First-principles data

Ti3Sb (Pm-3m)
functional: rSCAN
cell volume per atom: 17.7 Å3/atom
expt.: Ti3Sb (Pm-3n): volume = 17.76 Å³/atom (diffraction)

CaLaPdCu (F-43m)
functional: WC
mean density of states in a window of roughly ±0.2 eV centred on EF: 0.664 states/eV per atom
average band velocity magnitude at EF: 4.912 10⁵ m/s

CdMnSn (P4/nmm)
functional: DFT (LDA)
remark: not the ground state
mean density of states in a window of roughly ±0.4 eV centred on EF: 0.673 states/eV per atom
largest local spin magnetic moment μ_spin: 3.823 μB

Ca2CoPt3 (R-3m)
functional: HISS
remark: not the ground state
magnetic moment per atom: 0.31 Bohr magnetons per atom

FeNbF6 (Fm-3m)
functional: LDA+U
magnetic moment per atom: 0.38 Bohr magnetons per atom

Ca2ZnTe3 (P-3m1)
functional: DFT (PBEsol)
Debye temperature from elastic constants: 163.1 K

ZnCd2S2Se (P1)
functional: PET-OMAD-S (machine-learned potential)
cell volume per atom: 21.2 Å3/atom

zinc gallate (Cmcm)
functional: DFT (PBEsol)
lowest Γ-point phonon frequency excluding acoustic modes (imaginary reported as negative): -43.94 1/cm
ε∞ (isotropic average): 4.856
zero-frequency electronic refractive index (directional average): 2.204
expt.: ZnGa2O4 (Fd-3m): electronic permittivity = 3.78 (single crystal, infrared ellipsometry); ZnGa2O4 (spinel, Fd-3m): refractive index = 2.074 (single crystal, at 300 nm, ellipsometry)

MgHgZn3Se5 (R3m)
functional: DFT (PBEsol)
computed minimum vertical band gap: 0.321 eV

Ti4In3 (P6/mmm)
functional: optB88-vdW
cell volume per atom: 19.2 Å3/atom

Al2IBr (C2/m)
functional: r²SCAN+D3(BJ)
cell volume per atom: 36.0 Å3/atom

ScCu2YO4 (P-3m1)
functional: DFT (r2SCAN)
electron band mass: 0.94 m_0

B4P2AsSb (Pmm2)
functional: GFN1-xTB (tight binding)
electron band mass: 0.49 m_0

ScCa2BiO6 (R3), shear strain of +1.12% between the [0001] and [11-20] directions
functional: M06-SX
computed minimum vertical band gap: 4.583 eV

ZrCoNiSi2 (I-4m2), -1% uniaxial strain along [001]
functional: DFT (r2SCAN)
unit-cell parameter a: 3.773 angstrom
cell parameter along the c axis: 9.494 angstrom
mass density: 6.512 g/cm³
⟨dNN⟩: 2.374 angstrom
shortest center-to-vertex distance in the Ni coordination polyhedron: 2.240 angstrom
maximum distance from Ni to its first-shell neighbors: 2.240 angstrom

GaBAs2 (P-4m2)
functional: PET-OMAD-S+D3(BJ) (machine-learned potential)
isotropic average of the lattice thermal conductivity tensor at 300 K: 54.52 W/mK
lattice thermal conductivity perpendicular to the c axis at 300 K: 60.06 W/mK
c-axis lattice thermal conductivity at 300 K: 43.44 W/mK
average lattice thermal conductivity of the isotopically pure crystal at 300 K: 56.96 W/mK